Computed values

compound, symmetry, theory, remark, calculated band gap [eV], measured
Ca₃ErSc₇ThO₁₆, No. 4, DFT-r2SCAN, 4f levels left out, 0.00, -
ilmenite-type lithium tantalate, -, r2SCAN+rVV10, -, 4.96, LiTaO3 (R3c): band gap 4.7 eV
Cu₂CdSiS₄, No. 121, DFT-HSE06, -, 2.35, "Cu2CdSiS4 (Pmn21): optical gap 2.52 eV (at an unstated temperature, by diffuse reflectance spectroscopy)"
Li10ZnGeSi4Te4Se12, C2, DFT-HSE06, -, 2.44, -